compound	space group	case	functional	remark	result	experiment
Ga6NAs4Sb	Cm	-	hybrid DFT (HSE06)	-	electronic density of states near the Fermi level (within about 0.4 eV) 0.059 states/eV per atom	-
Cr6GaGe	Pm-3, no. 200	Zn_{Ga}, 1 in 4	DFT (r2SCAN)	-	electronic density of states near the Fermi level (within about 0.4 eV) 0.689 states/eV per atom	-
chalcopyrite AgGaS2	I-42d, no. 122	Na_{Ga}, 1 in 10	hybrid DFT (HSE06)	doubtful: it includes the strain energy of another functional's geometry	energy of substitution 3.09 eV	-
Mg2HfTiO6	R3	-	N12	-	m_h* (harmonic average over directions) 2.098 m₀	-
La3Ru2	R-3c, no. 167	Zr_{La}, 1 in 18	SCAN+rVV10	-	electronic density of states near the Fermi level (within about 0.4 eV) 0.538 states/eV per atom	-
CoGaGe	P4/nmm, no. 129	Au_{Co}, 1 in 8	BEEF-vdW	doubtful: it includes the strain energy of another functional's geometry	energy of substitution 1.52 eV	-
InAlAsSb	Pmn21, no. 31	(110) surface, 7.5 Å film	DFT-PBEsol	-	calculated E_g (direct) 1.135 eV	-
chalcopyrite AgAlS2	I-42d, no. 122	Ru_{Ag}, 1 in 10	DD-RSH-CAM	-	calculated max. energy gap near E_F 2.709 eV; calculated energy separation between the highest filled and lowest empty states 2.709 eV; total magnetization of the cell 3 μ_B; largest atomic spin magnetic moment 2.316 μ_B	undoped AgAlS2 (I-42d): band gap 3.13 eV (single crystal, room-temperature gap)
Ca2PtAuN	P4/mmm, no. 123	C_{N}, 1 in 8	r2SCAN+SOC	-	electronic density of states near the Fermi level (within about 0.4 eV) 0.381 states/eV per atom	-
Ba2SeTe	Pmmn, no. 59	(001) surface, 9.6 Å film	HSEsol	-	E_vac − E_VBM 4.58 eV	-
CaSiN2	I-42d, no. 122	-	PET-OMat-S (machine-learned potential)	-	G_Hill 67.12 GPa; Hill-averaged Young's modulus 172.6 GPa; elastic stiffness c11 312.6 GPa; elastic stiffness c12 62.58 GPa; elastic stiffness c13 112.2 GPa; elastic stiffness c33 122.6 GPa	-
Y6Ga2Al	P-62m, no. 189	(10-10) surface, 6.7 Å film	HSE12s	doubtful: it includes the strain energy of another functional's geometry	specific surface energy 1.06 J/m^2	-
LaY3Ag2	P4/mmm, no. 123	(110) surface, 10.1 Å film	DFT-PBEsol	-	specific surface energy 1.00 J/m^2	-
Li2NiO3	C2/m, no. 12	(010) surface, 4.2 Å film	PBEsol+SOC	-	workfunction 5.41 eV	-
Ga5P3As2	Cm, no. 8	Te_{As} (site 2 of 2), 1 in 6	DFT (r2SCAN)	-	lattice parameter a 13.12 Å; length of lattice vector b 3.936 Å; length of lattice vector c 9.634 Å; avg. dopant–NN distance (4 neighbors) 2.682 Å; per-atom volume change ΔV/V_0 2.189 %	-
In3Ga2AsSb4	Imm2, no. 44	(100) surface, 4.4 Å film	DFT (r2SCAN)	-	specific surface energy 0.41 J/m^2	-